Calculated properties

crystal, space group, case, functional, remark, result, experiment
HfTi4N5, Immm, "(001) surface, 7.6 Å film", DFT-LDA, -, calculated band gap 0.00 eV, -
titanium dioxide (TiO2), P3_221, -, DFT (PBE), -, highest zone-centre vibration of the computed cell 953.0 cm⁻¹, -
rock-salt lithium chloride(0 0 1) slab, -, film thickness 10.2 Å, DFT (PBEsol), -, ionization potential 7.06 eV, -
MoRuP, P31m, "neutral H interstitial, 27-atom cell, from the pure elements", SCAN, doubtful: it includes the strain energy of another functional's geometry, defect formation energy 0.54 eV, -
Al8P3As2Sb3, P3m1, "neutral As-on-Sb antisite (site 1 of 3), 48-atom cell", HSEsol, -, calculated widest gap near the Fermi level 0.741 eV; calculated gap between filled and empty levels 0.741 eV, -
rhombohedral germanium selenide(11-20) slab, -, film thickness 9.8 Å, DFT-LDA, -, calculated band gap 0.59 eV, bulk GeSe (orthorhombic): band gap 1.2 eV (approximate value)
YScN2, Pmmn, -, DFT-LDA, -, bulk modulus 200 GPa, -
Ge2Sb2Te5, Cm, "(010) surface, 12.0 Å film", DFT (PBEsol), -, electron affinity 4.19 eV, -
lead metagermanate (PbGeO3), C2/m, -, DFT (PBEsol), -, lowest optical phonon at the zone centre (negative if imaginary) 49.76 cm⁻¹; mean electronic relative permittivity 6.415; long-wavelength refractive index (mean over directions) 2.533, PbGeO3 (phase not stated): refractive index 2.042 (mean index)
AgIn, -, "(100) film, about 7 Å thick (on the ordered crystal's own axes)", DFT (PBE), -, lattice constant a 3.588 Å; lattice constant b 4.964 Å; mean distance to the nearest neighbour 2.960 Å; height between the outermost atoms 5.339 Å, -
CoNiIn2, P4/mmm, -, DFT (PBEsol), -, lattice constant a 3.111 Å; lattice constant c 6.107 Å; density 9.757 g/cm³; mean distance to the nearest neighbour 2.675 Å; mean distance from In to its 8 nearest neighbours 2.678 Å, -
ordered Si0.5Ge0.5(0 0 1) slab, C2/m, 13.4 Å film with H-terminated surfaces, DFT (PBEsol), -, calculated band gap 0.87 eV, "Si0.5Ge0.5 (alloy, amorphous): optical gap 1.43 eV (film, hydrogenated a-Si,Ge:H, about 50 at.% Ge, magnetron sputtered, Tauc plot)"
alpha-LiAlO2, R-3m, "neutral Li vacancy, 28-atom cell, from the pure elements", DFT (PBEsol), -, defect formation energy 4.98 eV, -
Al3NPAs, P3m1, -, DFT (PBE), -, lattice constant a 3.725 Å; lattice constant c 17.93 Å, -
gaspéite (nickel carbonate), -, -, r2SCAN meta-GGA, -, largest spin moment on one atom 1.717 μB, "ordered moment 1.9 μB (for Ni, at 4.5 K, by neutron diffraction, on a powder)"
In2GeSiO7, Cm, -, MACE-MPA-0 (machine-learned potential), -, volume 12.9 Å³ per atom, -